Computed values

* Li3Mg2Al7Sb4Te8 (P1): the study of doping limits (r²SCAN+rVV10, against HSE06's band edges) p-type pinning energy relative to the VBM 0.93 eV, E_C − E_F at the n-type doping limit 0.61 eV, min(n-type doping limit below CBM, p-type doping limit above VBM) 0.61 eV
* NiNb29N50 (Amm2, No. 38): r²SCAN magnetic moment per atom 0.00 μB per atom
* Ta2W7 (P-1): r²SCAN formation energy per atom -0.08 eV/atom
* Ta12V4InSe7 (P4mm, No. 99): r²SCAN+rVV10 formation energy per atom -0.41 eV/atom
* Sr2CoBON (P4/nmm, No. 129): r²SCAN+rVV10 formation energy per atom -1.47 eV/atom
* Li3Ti3Mo4Si4N16 (P2/m, No. 10): r²SCAN formation energy per atom -1.16 eV/atom
* ZnZr(PO4)2 (I-4m2, No. 119): a hybrid's calculation of manganese's light (HSE06 ΔSCF on r²SCAN+U's structure, scaled to measurement) Mn²⁺ emission energy 2.44 eV
* K3Sr2Ca2Bi3F20 (Amm2, No. 38): HSE06 computed minimum direct band gap 5.97 eV
* spinel HgAl2S4: NEVPT2 Co²⁺ ⁴A_2 → ⁴T_1(F) transition energy 0.79 eV, Co²⁺ ⁴A_2 → ⁴T_1(P) transition energy 2.36 eV
* MgAlSnN3 (Cc, No. 9): HSE06 formation energy per atom -0.73 eV/atom
* KVO2 (C2/m, No. 12): r²SCAN+U formation energy per atom -2.22 eV/atom
* Ca4Mg2Sb2S3 (P-3m1, No. 164), (01-13) slab: r²SCAN+rVV10 surface energy 0.50 J/m²
* Ti2P3 (P63/mmc, No. 194), (0001) slab: r²SCAN electron work function 5.29 eV
* Cr2ZrN4 (Pbcn, No. 60): r²SCAN formation energy per atom -0.91 eV/atom
* Ce4O5 (I4/m, No. 87): r²SCAN K_0 99 GPa
* SrHfGe2O7 (C2, No. 5): HSE06 computed minimum direct band gap 5.72 eV
* AcRhSi3 (C2/m, No. 12), (31-4) slab: r²SCAN electron work function 3.56 eV
* Pd7PtIn2Al2 (Pm, No. 6): RPBE (remark: +1.45 eV on another face) DFT-RPBE adsorption energy of atomic oxygen minus that of CO 1.66 eV
* Li7Zn4GaN6 (C222, No. 21): r²SCAN shear modulus 94 GPa, Young's modulus 224 GPa
* Bi2Sb3Te5 (Pm, No. 6): r²SCAN+U+rVV10 K_0 36 GPa
* Ni2Cu49Ge6 (Cm, No. 8): PBEsol calculated density 9.14 g/cm^3, E_hull (compound itself excluded from the hull) 33 meV per atom, Fermi-level density of states 0.32 per eV per atom
* Ni2Mn2Th5N9 (Immm, No. 71): HSE06 computed energy gap 0.00 eV
* CoSi2 (P4/mmm, No. 123), (001) slab: r²SCAN surface energy 1.92 J/m²
* AcAgO2 (R-3m, No. 166): r²SCAN K_0 90 GPa
* Si2O3 (R-3c, No. 167): r²SCAN magnetic moment per atom 0.00 μB per atom
* NiTiF8 (Imm2, No. 44): r²SCAN+rVV10 calculated density 3.79 g/cm^3, E_hull (compound itself excluded from the hull) 6 meV per atom, energy of cohesion 4.32 eV/atom
* Na2HfGeO5 (Cmc21, No. 36): r²SCAN+rVV10 volume 12.9 Å^3/atom
* NiCu16ZnGe6 (Pm), (010) surface, no spin: r²SCAN surface energy 1.08 J/m²
* NiSnO3 (Ibca, No. 73): HSE06 computed energy gap 2.91 eV
* Y2Bi12InIrO24 (R-3, No. 148): HSE06 computed band gap with SOC 1.64 eV
* Fe2Co4Pt9Al (P4/mmm), (001) surface: r²SCAN surface energy 1.98 J/m²
* hexagonal ZrRuAs, (11-21) slab: r²SCAN surface energy 1.47 J/m²